Simulation summary

CoIr₉Ru₂ (space group P4/mmm, no. 123) (-2.4% biaxial strain in the (001) plane) was studied in PBEsol+SOC, where its DOS near E_F (about ±0.4 eV) equals 0.964 states/eV per atom and its highest atom-resolved orbital moment m_L in absolute value equals 0.018 μB. Ni₆PdFe₅ (space group Cmmm, no. 65) was studied in N12, where its DOS near E_F (about ±0.4 eV) equals 0.924 states/eV per atom, its near-E_F spin polarization equals -47.54 % and its maximum site-projected spin moment equals 2.644 μB. Ni2In-type SnMn₂ (spins alternating (11-20) planes) was studied in DFT-PBEsol, where its DOS near E_F (about ±0.4 eV) equals 0.977 states/eV per atom, its maximum site-projected spin moment equals 2.853 μB and its energy relative to the FM-initialized state equals 29.19 meV per Mn atom. SrCaRu2O6 (space group C2/m) was studied in DFT-r2SCAN, where its DOS near E_F (about ±0.4 eV) equals 0.624 states/eV per atom, its Hill shear modulus equals 91.95 GPa, its VRH Young's modulus equals 234.9 GPa, its ν (Hill average) equals 0.277, its isotropic aggregate V_P equals 6.980 km s⁻¹ and its polycrystalline transverse sound velocity equals 3.874 km s⁻¹. Measurements on unstrained NpSn3 (Pm-3m) find an ordered moment of 0.28 μB (for Np). Within DFT-PBEsol, NpSn3 (space group Pm-3m) (+4.5% biaxial strain in the (001) plane, other dimensions held) is found to have a DOS near E_F (about ±0.4 eV) of 1.799 states/eV per atom, a maximum site-projected spin moment of 3.917 μB, a strain energy of 44.75 meV per atom and a direction-averaged in-plane stress σ_ip (positive for tension) of 5.885 GPa. SnCuAgTe₃ (space group P2₁/m, no. 11) (-0.8% uniaxial strain along [100]) was studied in DFT-r2SCAN, where its DOS near E_F (about ±0.4 eV) equals 0.441 states/eV per atom, its strain energy equals 0.396 meV per atom and its uniaxial stress (tension positive) equals -0.530 GPa. Ir₂MgO₆ (space group Cmmm, no. 65) was studied in DFT (LDA), where its DOS near E_F (about ±0.4 eV) equals 0.505 states/eV per atom. Within MS-PBEl, Cu4SiGeTe6 (space group Cm) (-2.4% biaxial strain in the (100) plane) is found to have a DOS near E_F (about ±0.4 eV) of 0.218 states/eV per atom. Within WC, BiAg₃Se₄ (space group Amm2, no. 38) is found to have a DOS near E_F (about ±0.4 eV) of 0.572 states/eV per atom. Mn5C3 (space group I4/mcm) (on the lattice of Mn5B3) was studied in DFT-PBEsol, where its DOS near E_F (about ±0.4 eV) equals 0.987 states/eV per atom, its near-E_F spin polarization equals 10.42 %, its ν (Hill average) equals 0.347, its isotropic aggregate V_P equals 4.730 km s⁻¹, its polycrystalline transverse sound velocity equals 2.291 km s⁻¹ and its elastic-constant Debye temperature T_D equals 373.7 K. NbPt3S4Se4 (space group P-6m2) was studied in rev-vdW-DF2, where its DOS near E_F (about ±0.4 eV) equals 0.616 states/eV per atom. Within LDA+SOC, TiSe2 (space group Pa-3) is found to have a DOS near E_F (about ±0.4 eV) of 0.984 states/eV per atom. Ga2Al6N4Sb3As (space group Cm) (+3% uniaxial strain along [010]) was studied in optB88-vdW, where its DOS near E_F (about ±0.4 eV) equals 0.191 states/eV per atom. Within vdW-DF-cx, FeTa₄P (space group P4/mcc, no. 124) is found to have a DOS near E_F (about ±0.4 eV) of 0.826 states/eV per atom. In experiments on unstrained MnB2 (P6/mmm), the ordered moment is 2.6 μB (powder, for Mn, neutron diffraction). Within AM05, AlB2-type MnB₂ (+1.12% shear strain between [1-100] and [0001]) is found to have a DOS near E_F (about ±0.4 eV) of 0.275 states/eV per atom and a maximum site-projected spin moment of 2.356 μB. Within optPBE-vdW, NbSn4 (space group I-42m) (on the lattice of VSn4) is found to have a DOS near E_F (about ±0.4 eV) of 0.632 states/eV per atom. Within DFT-PBEsol, MnBSbO (space group Pmc2₁, no. 26) (on the lattice of MnBAsO) is found to have a DOS near E_F (about ±0.4 eV) of 0.322 states/eV per atom and a maximum site-projected spin moment of 3.182 μB. β-tin Si was studied in GFN1-xTB (tight binding), where its DOS near E_F (about ±0.4 eV) equals 0.531 states/eV per atom and its energy relative to the Pm3̄m phase equals 150.9 meV per atom. C₂₄H₁₂Cl₄N₄O₂S₈ (space group P1̄, no. 2) (at 3 GPa) was studied in DFT (LDA), where its DOS near E_F (about ±0.4 eV) equals 0.069 states/eV per atom. Within DFT-r2SCAN, Cs3KO8 (space group C2) (on the lattice of Cs3RbO8) is found to have a DOS near E_F (about ±0.4 eV) of 1.333 states/eV per atom. Within DFT-PBEsol, Ti5NbIr6 (space group Immm) is found to have a DOS near E_F (about ±0.4 eV) of 0.613 states/eV per atom, a Hill shear modulus of 102.8 GPa, a VRH Young's modulus of 271.9 GPa, a ν (Hill average) of 0.322, an isotropic aggregate V_P of 5.298 km s⁻¹ and a polycrystalline transverse sound velocity of 2.713 km s⁻¹. Within DFT-PBEsol, Pd₆Te₅S (space group R32, no. 155) is found to have a DOS near E_F (about ±0.4 eV) of 0.523 states/eV per atom. Within DFT-r2SCAN, Nb4WMo3 (space group P4/mmm) is found to have a DOS near E_F (about ±0.4 eV) of 0.683 states/eV per atom. Within DFT-r2SCAN, Pb₁₁SnCu₂Ni₆ (space group Pm, no. 6) is found to have a DOS near E_F (about ±0.4 eV) of 0.492 states/eV per atom.